Simulation summary

Within PBE+D3(BJ), a sheet of Mo3S4Se2 in Cm (2 layers) (remark: doubtful) is found to have an ionization potential of 4.74 eV.
Within MACE-MPA-0 (machine-learned potential), Ti4CoIrNi2Si4 in Pm is found to have a formation energy of -0.88 eV/atom.
NbWS2Se2 in Cm was studied in PBE (remark: doubtful: it includes the strain energy of another functional's geometry), where its energy of mixing from WSSe and NbSSe in the Cm structure equals 4.187 meV/atom.
Within PET-OMAD-S+D3(BJ) (machine-learned potential), a freestanding sheet of SnO in Pmn21 (N = 4 layers) is found to have a cleavage energy of 0.63 J/m2.
Within rev-vdW-DF2, a freestanding sheet of BN in Fmm2 (number of layers: 1) is found to have a calculated smallest direct gap of 4.672 eV. In the lab, BN (hexagonal layered, P63/mmc) shows a smallest direct gap of 6.36 eV (film, 300 K, photocurrent excitation spectroscopy).
Within PBE, a sheet of Zr2TiSnS5Se3 is found to have a calculated band gap of 0.00 eV.
A sheet of Hg2PBr in R3m (1 layer) was studied in PBE+D3(BJ), where its cleavage energy equals 0.31 J/m2.
Within LDA, the (110) Re2AlB2 surface in Cmmm (d_slab = 8.8 Å) is found to have a surface energy of 3.21 J/m2.
NbCoPb in F-43m was studied in PBEsol, where its volume equals 17.8 Å³/atom.
Within PBEsol, a Si substitutional on P (Si_P) (next to 2 Al and 2 Ga) in Ga4Al4P3As5 in Pm (on 1 of 6 sublattice sites) is found to have a lattice constant a of 6.800 Å, a lattice constant b of 3.951 Å, a lattice constant c of 13.05 Å, a mean distance from the doped site to its 4 nearest neighbours of 2.413 Å and a change in volume per atom of 0.614 %.
wurtzite MgO in P63mc was studied in revPBE+D3(BJ) (remark: doubtful: it includes the strain energy of another functional's geometry), where its formation energy equals -2.51 eV/atom. When MgO (Fm-3m) is measured, the formation enthalpy is -601.6 kJ/mol.
Within LDA, a Te substitutional on P (Te_P) in TiAgZn3P4 in P-43m (on 1 of 16 sublattice sites) (remark: doubtful) is found to have a density of states within about 0.4 eV of the Fermi level of 0.316 states/eV per atom.
A neutral Mg interstitial in MgZnO2 in P3m1 (under +2% of biaxial strain in the (0001) plane, 36-atom cell) was studied in PBEsol, where its largest shift of a host atom equals 1.200 Å.
Within PBEsol, the (010) CdBiS2Br surface in C2/m (d_slab = 8.0 Å) is found to have an ionization potential of 6.15 eV.
A neutral vacancy on the Pd sublattice (V_Pd) in PdTeSe in P3m1 (27 atoms/cell) was studied in LDA, where its density of states within about 0.4 eV of the Fermi level equals 0.440 states/eV per atom.
ScInN2 in C2/m was studied in PET-MAD-S 1.6 (machine-learned potential), where its formation energy equals -1.06 eV/atom.
Within MACE-MPA-0 (machine-learned potential), W2Ag in Fmmm is found to have a formation energy of 0.43 eV/atom.
Within HSE06@PBE, a freestanding sheet of Hf2ZrS3Se3 in Cm (N = 2 layers) is found to have a calculated smallest direct gap of 1.652 eV.
the (110) ScTaFeCo surface in P4mm (d_slab = 4.3 Å) was studied in PBE, where its density of states within about 0.2 eV of the Fermi level equals 1.103 states/eV per atom and its largest spin moment on one atom equals 1.194 μB.
Within PBEsol, a sheet of ZrSnSeS3 (remark: doubtful) is found to have a work function of 5.96 eV.
An As substitutional on Ge (As_Ge) (site 2 of 2) in SnSi4C3Ge2 in Cm (on 1 of 6 sublattice sites) was studied in PBE, where its substitution energy equals 0.01 eV.
A (001) film of Ru2Al3 (about 14 Å thick, with Ti for the outermost Al) was studied in PBEsol, where its mean distance to the nearest neighbour equals 2.535 Å, its height between the outermost atoms equals 12.80 Å and its distance from a replaced site to the nearest atom of the rest of the film equals 2.508 Å.
The (10-11) surface of CaAl2Si2-type BaCd2As2 in P-3m1 (13.9 Å film) was studied in HSE06@PBE, where its calculated smallest direct gap equals 0.919 eV. Measurements on bulk BaCd2As2 (P-3m1) find a band gap of 0.73 eV (powder, photoluminescence).
the (10-10) beta-Nb2N surface (d_slab = 13.7 Å) was studied in revPBE, where its work function equals 3.22 eV.
A freestanding sheet of NbWS2TeSe was studied in PBEsol (remark: doubtful), where its density of states within about 0.4 eV of the Fermi level equals 0.514 states/eV per atom.
the (110) CsCl-type TiZn surface (d_slab = 8.8 Å) was studied in rSCAN (remark: doubtful: it includes the strain energy of another functional's geometry), where its surface energy equals 2.03 J/m2.
the (100) IrCoGeSi surface in P21 (d_slab = 4.6 Å) was studied in PET-OMat-S (machine-learned potential), where its surface energy equals 1.26 J/m2.
Within PBEsol, the (110) Li3Au surface in Fm-3m (d_slab = 8.8 Å) is found to have a mean distance to the nearest neighbour of 2.678 Å, a distance between the film's outermost nuclei of 7.262 Å and a shortest distance between two atoms of 2.636 Å.
Within PET-MAD-S 1.6 (machine-learned potential), the (111) L12 Ag3In surface (d_slab = 7.3 Å) is found to have a surface energy of 0.73 J/m2.
the (010) polar orthorhombic ZrO2 surface (d_slab = 10.2 Å) was studied in r²SCAN, where its calculated band gap equals 3.82 eV. When bulk ZrO2 (phase not stated) is measured, the band gap is 5.8 eV (indirect).
Within PBEsol, the (110) surface of SrPd2BiP in I4mm (8.9 Å film) (remark: doubtful: the cells may differ in a second way, such as a distortion that only some of them made, so their differences needn't come from the stated change) is found to have a density of states within about 0.2 eV of the Fermi level of 0.351 states/eV per atom.
Within r²SCAN, the (100) SrAuSi3 surface in I4mm (d_slab = 4.4 Å) is found to have a density of states within about 0.2 eV of the Fermi level of 0.477 states/eV per atom.